AuNiSn6 (C2/m, No. 12); r2SCAN; cell volume per atom 26 A^3/atom
Ge2InLa6 (P-62m, No. 189); PBEsol; cell volume per atom 29 A^3/atom
Cd4HgTe2Se3 (Cm); PET-OMAD-S+D3(BJ) (machine-learned potential); cell volume per atom 30 A^3/atom
HgSe3Zn2 (Cc, No. 9); PBEsol; cell volume per atom 24 A^3/atom
Ag2S2SeTeY2 (P1, No. 1); r2SCAN; cell volume per atom 24 A^3/atom
SnGe2SiS8 (P2); r2SCAN; cell volume per atom 25 A^3/atom
NbO2 (Cmcm, No. 63); SevenNet-0 (machine-learned potential); cell volume per atom 14 A^3/atom [experimental value: NbO2 (I41/a): volume 11.72 Å³/atom (diffraction)]
Cu2Ni2RhTa (Imm2, No. 44); rMS-RPBEl; cell volume per atom 12 A^3/atom
Co2MnSn3 (Cmmm, No. 65); r2SCAN; cell volume per atom 18 A^3/atom
NiP2Si (P3m1, No. 156); r2SCAN+rVV10; cell volume per atom 17 A^3/atom
Ag2CuIn4 (C2/m, No. 12); MACE-MPA-0 (machine-learned potential); cell volume per atom 22 A^3/atom
V6RhNi (Pm-3); HSE06; cell volume per atom 13 A^3/atom
CrIr3 (Pm-3m, No. 221); r2SCAN; cell volume per atom 14 A^3/atom
Hg3S4Sn (I-42m, No. 121); r2SCAN; cell volume per atom 28 A^3/atom
Ge6SSe6Sn2Te (Imm2, No. 44); r2SCAN; cell volume per atom 24 A^3/atom
Nb2CN (Imm2); PBEsol; cell volume per atom 11 A^3/atom
Tl3SeF (P21/m); PET-MAD-S 1.6 (machine-learned potential); cell volume per atom 29 A^3/atom
Sb2Se5Sn (P1, No. 1); SevenNet-l3i5+D3(BJ) (machine-learned potential); cell volume per atom 31 A^3/atom
ordered Be2Hf0.75Zr0.25 (Fmmm, No. 69); PET-OMAD-S (machine-learned potential); cell volume per atom 13 A^3/atom
FrLuS2 (R-3m, No. 166); r2SCAN+SOC; cell volume per atom 29 A^3/atom
O4SnZr (C2/c, No. 15); r2SCAN; cell volume per atom 11 A^3/atom
IrPdNi4Ge4Si2 (I4mm); PBEsol; cell volume per atom 14 A^3/atom
Al3As2GaSb2 (P3m1, No. 156); HSE06; cell volume per atom 26 A^3/atom
AlPt8 (I4/mmm, No. 139); PET-OMat-S (machine-learned potential); cell volume per atom 15 A^3/atom